Computed values

N2ScY in R3m | GGA-PBEsol | theoretical energy band gap: 2.14 eV
Au2Ba in P6/mmm | GGA-PBEsol | theoretical energy band gap: 0.00 eV
PbSb2O6 in P-31m | HSE | theoretical energy band gap: 3.14 eV [expt.: optical gap 3.54 eV (taking the edge as indirect, at an unstated temperature, by diffuse reflectance, on a powder)]
yttrium nickel borocarbide in I4/mmm | GGA-PBE | theoretical energy band gap: 0.00 eV [expt.: band gap 0 eV (a metal, no gap)]
gallium arsenide, strained +0.75% in shear between [110] and [001] | mBJ+SOC | theoretical energy band gap: 1.33 eV [expt.: unstrained GaAs (F-43m): band gap 1.42 eV (300 K)]
CoV3 in Pm-3n, keeping the V3Ir lattice | LDA (VWN) | theoretical energy band gap: 0.00 eV
β-strontium cyanamide in R-3m, (0001)-plane biaxial strain: -1.6% | mBJ | theoretical energy band gap: 5.43 eV
boron nitride in F-43m, -2.4% axial strain in the [110] direction | HSE03 | theoretical energy band gap: 5.31 eV [expt.: unstrained BN (cubic, F-43m): band gap 6.0 eV (uncertainty 0.5 eV, X-ray emission spectra)]